rock-salt LaS (space group Fm-3m), -1.6% biaxial strain in the (001) plane / r²SCAN (remark: without LO-TO splitting) / top zone-centre optical mode: 280 1/cm
CsCl-type AlRh / GGA-PBEsol / ρ_calc: 8.215 g/cc / ⟨dNN⟩: 2.574 Å / unit-cell parameter a: 2.972 Å / ⟨d⟩ from the Rh site to its 8 NNs: 2.574 Å; vs lab value: density = 8.1 g/cm³ (X-ray), a = 2.99 Å (CsCl type)
Ga3Pt2 (space group P-3m1), (0001) in-plane biaxial strain of +0.75% / GGA-PBEsol / electrical resistivity at 300 K: 16 micro-ohm cm
HfN2Zr (space group R-3m) / GGA-PBEsol / density of electronic states g(E) within roughly 0.2 eV on either side of the Fermi level: 0.309 states/eV per atom / average Fermi velocity: 8.687 10⁵ m/s / arithmetic mean of the Voigt and Reuss shear moduli: 165.9 GPa / Young's modulus (Voigt–Reuss–Hill average): 415.2 GPa / elastic modulus C11: 489.7 GPa / elastic modulus C12: 155.1 GPa
CaMgO2 (space group P4/mmm) / GGA-PBEsol / bulk modulus B: 131 GPa
rock-salt CZr (space group Fm-3m), at 6 GPa / GGA-PBEsol / bulk modulus B: 260 GPa; vs lab value: CZr (cubic, Fm-3m) at ambient pressure: bulk modulus = 223 GPa (polycrystal, 293 K)
Mg3O4Zn (space group Pm-3m), (001) in-plane biaxial strain of -1% / LDA (VWN) (remark: doubtful) / hole effective mass mh* harmonically averaged over directions: 0.883 m_0
FLi, at 3 GPa / DFT-LDA / electron effective mass: 0.94 m_0
rock-salt RbI (space group Fm-3m), at 2 GPa / DFT-LDA / hole effective mass mh* harmonically averaged over directions: 0.764 m_0 / arithmetic mean of the Voigt and Reuss shear moduli: 7.26 GPa / Young's modulus (Voigt–Reuss–Hill average): 19.81 GPa / elastic modulus C11: 63.10 GPa / elastic modulus C12: 5.06 GPa; vs lab value: RbI (Fm-3m) at ambient pressure: shear modulus = 5 GPa, Young's modulus = 13 GPa (polycrystal, 298 K); RbI (NaCl type, Fm-3m) at ambient pressure: C12 = 3.776 GPa (single crystal, 298 K); RbI (rock salt, Fm-3m) at ambient pressure: C11 = 25.85 GPa (single crystal)
Ga2LiSn (space group Fm-3m) / rev-vdW-DF2 / lowest ω_opt(Γ) (< 0 if imaginary): 101.9 1/cm
alpha-LiAlO2 (space group R-3m) / GGA-PBEsol / bulk modulus B: 149 GPa
GeMgN2 (space group R-3m) / PBE+rVV10L+U / calculated Eg (direct): 2.872 eV; vs lab value: GeMgN2 (Pna21): band gap = 4.28 eV (film, optical transmittance)